LaCoO3 (C2/c): theory against experiment

Volume
- calculated, r2SCANh: 11.35 Å³/atom
- calculated, r2SCAN+U: 11.87 Å³/atom
- calculated, HSE06: 11.32 Å³/atom
- expt.: 11.11 Å³/atom (diffraction)